Boltzmann equation in r²SCAN gives MgCrO4 in No. 63 (temperature: 300) a mean lattice thermal conductivity in r2SCAN at 300 K of 9.8 W/(m K). Boltzmann equation in r²SCAN gives Na3AgHf2O6 in No. 12 (temperature: 300) a mean lattice thermal conductivity in r2SCAN at 300 K of 2.04 W/(m K). Boltzmann equation in r²SCAN predicts that arsenopyrite-type FeAsTe has a mean lattice thermal conductivity in r2SCAN at 300 K of 17.7 W/(m K). Boltzmann equation in r²SCAN gives Cs2RbSbO3 in No. 198 (temperature: 300) a mean lattice thermal conductivity in r2SCAN at 300 K of 0.57 W/(m K), a lattice thermal conductivity in its worst direction at 300 K by the Boltzmann equation in r2SCAN of 0.57 W/(m K), a ratio of the best direction's lattice thermal conductivity to the worst's at 300 K by the Boltzmann equation in r2SCAN of 1.00, a mean width of the phonons, as a share of their frequency, at 300 K by the Boltzmann equation in r2SCAN of 7.3 % and a share of the lattice thermal conductivity that is tunnelling between modes at 300 K by the Boltzmann equation in r2SCAN of 33 %. Boltzmann equation in r²SCAN predicts that AgGa(SeO3)2 in No. 164 (temperature: 300) has a mean lattice thermal conductivity in r2SCAN at 300 K of 1.38 W/(m K). As measured, TiCoSb (F-43m) has a thermal conductivity of 25 W/(m K) (300 K). Boltzmann equation in r²SCAN predicts that half-Heusler TiCoSb in No. 216 has a mean lattice thermal conductivity in r2SCAN at 300 K of 24.99 W/(m K). Boltzmann equation in r²SCAN gives Ra2YNbO6 in No. 225 (temperature: 300) a mean lattice thermal conductivity in r2SCAN at 300 K of 4.88 W/(m K), a lattice thermal conductivity in its worst direction at 300 K by the Boltzmann equation in r2SCAN of 4.88 W/(m K), a ratio of the best direction's lattice thermal conductivity to the worst's at 300 K by the Boltzmann equation in r2SCAN of 1.00, a mean width of the phonons, as a share of their frequency, at 300 K by the Boltzmann equation in r2SCAN of 2.6 % and a share of the lattice thermal conductivity that is tunnelling between modes at 300 K by the Boltzmann equation in r2SCAN of 7 %. Boltzmann equation in r²SCAN predicts that Li2Si2O5 in No. 60 (temperature: 300) has a mean lattice thermal conductivity in r2SCAN at 300 K of 8.41 W/(m K), a lattice thermal conductivity in its worst direction at 300 K by the Boltzmann equation in r2SCAN of 7.15 W/(m K), a ratio of the best direction's lattice thermal conductivity to the worst's at 300 K by the Boltzmann equation in r2SCAN of 1.44, a mean width of the phonons, as a share of their frequency, in r2SCAN at 300 K of 1.6 % and a share of the lattice thermal conductivity that is tunnelling between modes at 300 K by the Boltzmann equation in r2SCAN of 8 %. Boltzmann equation in r²SCAN predicts that monoclinic NiP2 in C2/c (temperature: 300) has a mean lattice thermal conductivity in r2SCAN at 300 K of 45.0 W/(m K). Boltzmann equation in r²SCAN predicts that delafossite CuRhO2 (temperature: 300) has a mean lattice thermal conductivity in r2SCAN at 300 K of 74.4 W/(m K). Boltzmann equation in r²SCAN gives ScAlO3 in No. 160 (temperature: 300) a mean lattice thermal conductivity in r2SCAN at 300 K of 21.2 W/(m K). Boltzmann equation in r²SCAN predicts that CaCl2-type PtO2 (temperature: 300) has a mean lattice thermal conductivity in r2SCAN at 300 K of 124.6 W/(m K). As measured, Li2TiO3 (C2/c) has a thermal conductivity of 3 W/(m K) (polycrystal, 300 K, laser flash diffusivity and heat capacity). Boltzmann equation in r²SCAN predicts that beta-Li2TiO3 in C2/c (temperature: 300) has a mean lattice thermal conductivity in r2SCAN at 300 K of 3 W/(m K), a lattice thermal conductivity in its worst direction at 300 K by the Boltzmann equation in r2SCAN of 2.28 W/(m K), a ratio of the best direction's lattice thermal conductivity to the worst's at 300 K by the Boltzmann equation in r2SCAN of 1.49 and a mean width of the phonons, as a share of their frequency, at 300 K by the Boltzmann equation in r2SCAN of 7.0 %. Boltzmann equation in r²SCAN gives Cu2MgSiSe4 in Pmn21 (temperature: 300) a mean lattice thermal conductivity in r2SCAN at 300 K of 3.5 W/(m K), a lattice thermal conductivity in its worst direction at 300 K by the Boltzmann equation in r2SCAN of 3.09 W/(m K), a ratio of the best direction's lattice thermal conductivity to the worst's at 300 K by the Boltzmann equation in r2SCAN of 1.21, a mean width of the phonons, as a share of their frequency, at 300 K by the Boltzmann equation in r2SCAN of 2.3 % and a share of the lattice thermal conductivity that is tunnelling between modes at 300 K by the Boltzmann equation in r2SCAN of 4 %. Boltzmann equation in r²SCAN gives Zn3WN4 in I-42m (temperature: 300) a mean lattice thermal conductivity in r2SCAN at 300 K of 42.2 W/(m K), a lattice thermal conductivity in its worst direction at 300 K by the Boltzmann equation in r2SCAN of 41.66 W/(m K), a ratio of the best direction's lattice thermal conductivity to the worst's at 300 K by the Boltzmann equation in r2SCAN of 1.04, a mean width of the phonons, as a share of their frequency, at 300 K by the Boltzmann equation in r2SCAN of 0.6 % and a share of the lattice thermal conductivity that is tunnelling between modes at 300 K by the Boltzmann equation in r2SCAN of 0.0 %. Boltzmann equation in r²SCAN gives Zn2GaTaN4 in No. 82 (temperature: 300) a mean lattice thermal conductivity in r2SCAN at 300 K of 44.6 W/(m K), a lattice thermal conductivity in its worst direction at 300 K by the Boltzmann equation in r2SCAN of 43.17 W/(m K), a ratio of the best direction's lattice thermal conductivity to the worst's at 300 K by the Boltzmann equation in r2SCAN of 1.10, a mean width of the phonons, as a share of their frequency, at 300 K by the Boltzmann equation in r2SCAN of 0.6 % and a share of the lattice thermal conductivity that is tunnelling between modes at 300 K by the Boltzmann equation in r2SCAN of 0.0 %. In experiments on TiO2 (anatase, I41/amd), the thermal conductivity is 5.7 W/(m K) (300 nm polycrystalline sputtered film, through-thickness, electrical conductivity below 3 S/m, pulsed light heating thermoreflectance). Boltzmann equation in r²SCAN gives anatase (TiO2) (temperature: 300) a mean lattice thermal conductivity in r2SCAN at 300 K of 10.3 W/(m K), a lattice thermal conductivity in its worst direction at 300 K by the Boltzmann equation in r2SCAN of 7.11 W/(m K), a ratio of the best direction's lattice thermal conductivity to the worst's at 300 K by the Boltzmann equation in r2SCAN of 1.67, a mean width of the phonons, as a share of their frequency, at 300 K by the Boltzmann equation in r2SCAN of 3.8 % and a share of the lattice thermal conductivity that is tunnelling between modes at 300 K by the Boltzmann equation in r2SCAN of 6 %. Boltzmann equation in r²SCAN gives Sm3Ga5SiO14 in P3 (temperature: 300) a mean lattice thermal conductivity in r2SCAN at 300 K of 1.27 W/(m K), a lattice thermal conductivity in its worst direction at 300 K by the Boltzmann equation in r2SCAN of 1.04 W/(m K), a ratio of the best direction's lattice thermal conductivity to the worst's at 300 K by the Boltzmann equation in r2SCAN of 1.67, a mean width of the phonons, as a share of their frequency, in r2SCAN at 300 K of 5.3 % and a share of the lattice thermal conductivity that is tunnelling between modes at 300 K by the Boltzmann equation in r2SCAN of 52 %. Boltzmann equation in r²SCAN predicts that Co2UO6 in No. 162 (temperature: 300) has a mean lattice thermal conductivity in r2SCAN at 300 K of 24.9 W/(m K). In the lab, AlTaO4 (C2/m) shows a thermal conductivity of 3.9 W/(m K) (polycrystal, 94.5% dense, 298 K, laser flash with DSC heat capacity). Boltzmann equation in r²SCAN gives AlTaO4 in No. 109 (temperature: 300) a mean lattice thermal conductivity in r2SCAN at 300 K of 10.8 W/(m K). In the lab, CuGaS2 (I-42d) shows a thermal conductivity of 9.3 W/(m K) (295 K). Boltzmann equation in r²SCAN gives chalcopyrite CuGaS2 in I-42d (temperature: 300) a mean lattice thermal conductivity in r2SCAN at 300 K of 11.1 W/(m K). Boltzmann equation in r²SCAN predicts that Nd2Hf2O7 pyrochlore (temperature: 300) has a mean lattice thermal conductivity in r2SCAN at 300 K of 1.7 W/(m K), a lattice thermal conductivity in its worst direction at 300 K by the Boltzmann equation in r2SCAN of 1.70 W/(m K), a ratio of the best direction's lattice thermal conductivity to the worst's at 300 K by the Boltzmann equation in r2SCAN of 1.00, a mean width of the phonons, as a share of their frequency, in r2SCAN at 300 K of 7.1 % and a share of the lattice thermal conductivity that is tunnelling between modes at 300 K by the Boltzmann equation in r2SCAN of 32 %. Boltzmann equation in r²SCAN gives TlP2N3F2 in Fdd2 (temperature: 300) a mean lattice thermal conductivity in r2SCAN at 300 K of 2.41 W/(m K), a lattice thermal conductivity in its worst direction at 300 K by the Boltzmann equation in r2SCAN of 2.22 W/(m K), a ratio of the best direction's lattice thermal conductivity to the worst's at 300 K by the Boltzmann equation in r2SCAN of 1.20, a mean width of the phonons, as a share of their frequency, at 300 K by the Boltzmann equation in r2SCAN of 2.6 % and a share of the lattice thermal conductivity that is tunnelling between modes at 300 K by the Boltzmann equation in r2SCAN of 12 %. Boltzmann equation in r²SCAN gives layered LiRhO2 (temperature: 300) a mean lattice thermal conductivity in r2SCAN at 300 K of 6.4 W/(m K), a lattice thermal conductivity in its worst direction at 300 K by the Boltzmann equation in r2SCAN of 2.84 W/(m K), a ratio of the best direction's lattice thermal conductivity to the worst's at 300 K by the Boltzmann equation in r2SCAN of 2.88, a mean width of the phonons, as a share of their frequency, at 300 K by the Boltzmann equation in r2SCAN of 6.2 % and a share of the lattice thermal conductivity that is tunnelling between modes at 300 K by the Boltzmann equation in r2SCAN of 5 %.